DFT results

the strontium titanium antimonide SrTiSb (I4/mmm) (under biaxial strain of -0.5% in the (110) plane) was studied in HSE06, where its lowest optical phonon frequency at Γ (imaginary shown as negative) equals 82.52 cm-1.
Within GGA-PBEsol, CuBiW2O8 (P1) (+1% biaxial strain in the (001) plane) is found to have a unit-cell parameter a of 5.059 Å, a lattice constant b of 6.082 Å, a c-axis lattice parameter of 6.118 Å, a density of 7.956 g/cc, a nearest-neighbor distance averaged over all atoms of 1.877 Å and a distance from copper to the closest atom in its first coordination shell of 1.843 Å. As measured, CuBiW2O8 (P1) has a = 6.074, b = 6.083, c = 5.006 Å (crystal structure determination, on the paper's own axes).
Within r²SCAN, the yttrium palladium phosphide YPd₂P₂ (P4/mmm) is found to have a calculated energy gap of 0.0 eV.
Within BEEF-vdW, GaBiO4 (Cmmm) (+4.5% shear strain between [100] and [001]) is found to have an E_strain of 3.749 meV/atom and a stress in shear of 2.165 GPa.
LaCO₃F (P6̄2m) (shear strain of +3.6% between the [0001] and [112̄0] directions) was studied in HISS+SOC, where its calculated energy gap equals 7.8 eV.
Within LDA, the cadmium mercury selenide CdHgSe₂ (R3m) (remark: without LO-TO splitting) is found to have a highest optical phonon frequency at Γ of 194 cm-1.
Within PBEsol+D4, RbIBr2 (R-3m) is found to have a C13 of 6.51 GPa, a C33 of 25.72 GPa, a C44 of 6.67 GPa, an isotropic Poisson ratio (VRH) of 0.316, a longitudinal sound velocity vl (polycrystalline) of 2.141 km s⁻¹ and a polycrystalline shear wave velocity of 1.109 km s⁻¹.
Within MACE-MPA-0 (machine-learned potential), the magnesium lead tin sulfide Mg₂Pb₂SnS₅ (R3m) (uniaxial strain ∥ [0001]: -1.2%) is found to have a lowest optical phonon frequency at Γ (imaginary shown as negative) of 30.00 cm-1.
lithium thiogallate (LiGaS₂) (I4̄2d) was studied in SevenNet-l3i5+D3(BJ) (machine-learned potential), where its enthalpy of formation equals -1.1 eV atom⁻¹.
B11 TiAg (P4/nmm) (shear strain of +1.2% between the [100] and [001] directions) was studied in r²SCAN (remark: without LO-TO splitting), where its highest optical phonon frequency at Γ equals 302 cm-1.
Within HSE06, ScIn₃BN₅ (R3m) is found to have a lowest optical phonon frequency at Γ (imaginary shown as negative) of -330.5 cm-1.
Within LDA, Ta₂WSiC₄ (P3m1) (under biaxial strain of -0.8% in the (0001) plane) is found to have a mean atomic volume of 12 Å³ per atom.